How well do first-principles methods describe double perovskite NaBa2O6I?

Lattice constant a: calculated: DFT-PBEsol 8.306 Å; DFT-HSE06 8.348 Å | lab: 8.334 Å (time-of-flight neutron powder diffraction)
Highest zone-center phonon (calculated without LO-TO splitting): calculated: DFT-PBEsol 710.8 cm⁻¹; DFT-r2SCAN 721 cm⁻¹ | lab: 713 cm⁻¹ (powder, Raman); 717 cm⁻¹ (powder, Raman spectroscopy)